Calculated properties

With HSEsol, we obtain for orthorhombic Ag3Zn6Ga2BO12 [I222, no. 23] a calculated smallest direct gap of 1.560 eV. Calculations on tetragonal K4Cd4As2BiSb [I4mm, no. 107] (under biaxial strain of -2.4% in the (110) plane) with mBJ yield a calculated smallest direct gap of 0.702 eV. With CAM-B3LYP, we obtain for orthorhombic SrTaNO2 [Ima2, no. 46] (under biaxial strain of -4.5% in the (001) plane) a calculated smallest direct gap of 4.559 eV. As measured, unstrained SrTaNO2 (I4/mcm) has a band gap of 2.1 eV. Calculations on orthorhombic perovskite lead zirconium oxide [Pbam, no. 55] (under biaxial strain of +2% in the (001) plane) with HSE yield a calculated smallest direct gap of 3.869 eV, a hole mass (harmonic mean over directions) of 0.643 m_e, an energy relative to the unstrained cell of 7.331 meV/atom and a mean in-plane stress, positive in tension of 3.811 GPa. With HSE, we obtain for chalcopyrite CuBSe2 (at 12 GPa) a calculated smallest direct gap of 2.104 eV and a hole mass (harmonic mean over directions) of 0.355 m_e. With GGA-PBEsol, we obtain for rhombohedral MgAgCl3 [R-3, no. 148] a calculated smallest direct gap of 3.010 eV. With HSE, we obtain for tetragonal SiTe2 (silicon ditelluride) [I-42d, no. 122] (at 6 GPa) a calculated smallest direct gap of 1.153 eV. With SCAN0, we obtain for rhombohedral CdPb3S3Se [R3m, no. 160] a calculated smallest direct gap of 1.889 eV. With HSE, we obtain for monoclinic La2Zr2O7 (lanthanum zirconium oxide) [C2/m, no. 12] (under biaxial strain of -3% in the (001) plane) a calculated smallest direct gap of 5.903 eV, an energy relative to the unstrained cell of 17.63 meV/atom and a mean in-plane stress, positive in tension of -5.099 GPa. Calculations on orthorhombic BaSrTi2O6 (BST 50/50) [Pmm2, no. 25] with mBJ yield a calculated smallest direct gap of 3.318 eV. As measured, BaSrTi2O6 (alloy, Pm-3m) has a smallest direct gap of 3.96 eV (film, optical transmittance). With GW (G0W0@PBE), we obtain for trigonal MgCd2S3 [P3m1, no. 156] a calculated smallest direct gap of 2.600 eV. With HSE06+D3, we obtain for C3H5N9 [P-1] a calculated smallest direct gap of 4.793 eV.